DFT results

L12 FePt3 | RPA@PBEsol (remark: not the ground state; doubtful: it includes the strain energy of another functional's geometry) | formation enthalpy: -0.3 eV atom⁻¹ [measured: formation enthalpy = -82.6 kJ/mol (give or take 0.024)]
Co2AsTe2, two-dimensional crystal | HSE06+D3(BJ) (remark: doubtful: it includes the strain energy of another functional's geometry) | formation enthalpy: -0.1 eV atom⁻¹
AlGaTe3 in Pmm2, 2 + 2 superlattice | DFT-r2SCAN | formation enthalpy: -0.5 eV atom⁻¹
TiTaRuCo3 in R3m | DFT-HSE06 | formation enthalpy: 0.2 eV atom⁻¹
tetragonal CsKGa2Pb2 in No. 99 | PET-OMat-S (machine-learned potential) | formation enthalpy: -0.1 eV atom⁻¹
orthorhombic Ta2RhCu5 in No. 38 | DFT (LDA) (remark: doubtful: it includes the strain energy of another functional's geometry) | formation enthalpy: 0.0 eV atom⁻¹
tetragonal PtAlIn in No. 123, 2/2 superlattice | DFT-PBEsol | formation enthalpy: -0.7 eV atom⁻¹
orthorhombic Ag3Au3Sn2 in No. 31, 2/2 superlattice | PET-MAD-S 1.6 (machine-learned potential) | formation enthalpy: 0.0 eV atom⁻¹
hexagonal CsRbAgCuTe2 in No. 187, 2/2 superlattice | vdW-DF-cx | formation enthalpy: -0.6 eV atom⁻¹
CuAu-ordered CuInS2 in P-4m2 | BEEF-vdW | formation enthalpy: -0.5 eV atom⁻¹ [measured: CuInS2 (I-42d): formation enthalpy = -222 kJ/mol (give or take 0.034, from 902 to 1,110 K, by Knudsen-cell mass spectrometry)]
monoclinic IrRhSi2 in No. 11, 1/1 superlattice | SCAN (remark: doubtful: it includes the strain energy of another functional's geometry) | formation enthalpy: -0.8 eV atom⁻¹
orthorhombic LaYNi2Au in No. 38, 1/1 superlattice | DFT-r2SCAN | formation enthalpy: -0.6 eV atom⁻¹